WC gives trigonal Hf2Zr3TiN6 (space group P3m1) (-3.6% equibiaxial strain in (0001)) a near-Fermi-level density of states (DOS, window half-width ≈ 0.4 eV) of 0.319 states/eV per atom.
PBE predicts that IrWO5 (space group Amm2) (+1.6% biaxial strain in the (001) plane) has a unit-cell edge length a of 3.860 angstrom, a b of 4.025 angstrom, a lattice constant c of 12.41 angstrom, a crystallographic density D_x of 7.858 g/cm³, a mean nearest-neighbor separation of 1.924 angstrom and a minimum distance from W to its nearest neighbors of 1.802 angstrom.
SevenNet-0+D3(BJ) (machine-learned potential) predicts that monoclinic Cd2HfSnO6 (space group C2/m) has an E_f of -2.07 eV per atom.
LDA gives tetragonal Fe2Co3Ag3 (space group P4mm) ([001] axis strained uniaxially by -0.75%) a calculated energy gap of 0.00 eV.
PBE predicts that orthorhombic Nd6Ni2Sn (space group Immm) has a unit-cell edge length a of 9.443 angstrom, a b of 10.21 angstrom and a lattice constant c of 10.50 angstrom.
PBE+D3(BJ) predicts that monoclinic GeSi2O6 (space group C2) (+2% equibiaxial strain in (001)) has a calculated direct gap E_g,dir of 4.686 eV.
PBE gives rhombohedral ordered Na0.5Li0.5BiO3 (space group R3) a calculated energy gap of 1.27 eV.
PET-OMAD-S (machine-learned potential) predicts that trigonal CdSnPbBr6 (space group P312) (P = 8 GPa) has a V/N of 27.2 Å³/atom.
rVV10 predicts that orthorhombic Sn2BiTaO6 (space group Pmm2) has a hole effective mass (harmonic mean over directions) of 1.450 m₀.
LDA gives orthorhombic RuIrNiCu (space group Pmm2) a near-Fermi-level density of states (DOS, window half-width ≈ 0.2 eV) of 1.012 states/eV per atom and an average electron speed at the Fermi level of 3.020 10⁵ m/s.
PBE predicts that rhombohedral ordered Mg0.5Cd0.5S0.5Se0.5 (space group R3m) (remark: doubtful: it includes the strain energy of another functional's geometry) has an E_f of -0.88 eV per atom.
LDA gives In3AlO6 (space group R3) an isotropic shear modulus μ (Hill approximation) of 81.87 GPa, a modulus of elasticity (Hill average) of 215.1 GPa, a C11 of 342.7 GPa, a C12 of 168.5 GPa and a C13 of 122.3 GPa.
SevenNet-0+D3(BJ) (machine-learned potential) predicts that orthorhombic Pb3ZrTi2O9 (space group Pmm2) (+1% equibiaxial strain in (001)) has a strain energy of 1.379 meV per atom and an average in-plane stress (σ_xx + σ_yy)/2 (tensile > 0) of 1.597 GPa.
PBE predicts that a sheet of CoSb2Te4 (-0.75% biaxial strain in its plane) has a calculated energy gap of 0.00 eV.
PBEsol gives trigonal ordered Ga0.5Al0.5As (space group P3m1) an isotropic shear modulus μ (Hill approximation) of 40.03 GPa, a modulus of elasticity (Hill average) of 101.0 GPa, a C11 of 129.8 GPa, a C12 of 47.54 GPa and a C13 of 32.81 GPa.
PBE predicts that Mo2C (space group Pbcn) (+3% biaxial strain in the (001) plane, other dimensions held) has a calculated energy gap of 0.00 eV. When unstrained Mo2C (Pbcn) is measured, the band gap is 0 eV (a metal, no gap).
TPSS predicts that tetragonal RuNi3Si8 (space group P4/mmm) (remark: doubtful) has a near-Fermi-level density of states (DOS, window half-width ≈ 0.4 eV) of 0.248 states/eV per atom.
RPBE predicts that a sheet of ScSbSe2Te (+2% biaxial strain in its plane) (remark: doubtful) has an ionization potential (IP) of 6.04 eV.
LDA gives Ti2Ag (space group I4/mmm) a V/N of 16.0 Å³/atom.
PBEsol gives a free-standing 2D crystal of HfSeTe (both in-plane lattice constants changed by +1%) a near-Fermi-level density of states (DOS, window half-width ≈ 0.2 eV) of 0.207 states/eV per atom, a strain energy of 1.023 meV per atom and a mean in-plane stress (σ_xx + σ_yy)/2 (negative in compression) of 0.592 N/m.
PBEsol gives orthorhombic Hf2ZrNb2N5 (space group Immm) (+2.25% equibiaxial strain in (001)) a d_max from N to its first coordination shell of 2.277 angstrom and a lattice strain Δd/d_0 of the (001) planes of -1.813 %.
PBE predicts that tetragonal AgZr2 (space group I4/mmm) has a near-Fermi-level density of states (DOS, window half-width ≈ 0.2 eV) of 0.629 states/eV per atom.
r2SCAN+D3(BJ) predicts that tetragonal ZnCdSnO3 (space group P4mm) has a calculated energy gap of 0.00 eV.
PBEsol predicts that orthorhombic CsBaBr3 (space group Pnma) has a V/N of 39.9 Å³/atom.